DFT results

- rock-salt ScS (Fm-3m): linear response in r2SCAN electron-phonon coupling constant λ 0.89; vs measured: electron–phonon coupling constant 0.61 (rocksalt, ceramic, by McMillan's formula, specific heat with McMillan formula)
- Zr3Mo3SiC5 (R3m): linear response in PBEsol electron-phonon coupling constant λ 0.90
- rhombohedral Li5Si3 (R-3m, No. 166), spin-orbit: if heavy: linear response in r2SCAN electron-phonon coupling constant λ 0.55
- Cu2ZnS6 (Pnnm), spin-orbit: if heavy: linear response in r2SCAN electron-phonon coupling constant λ 0.34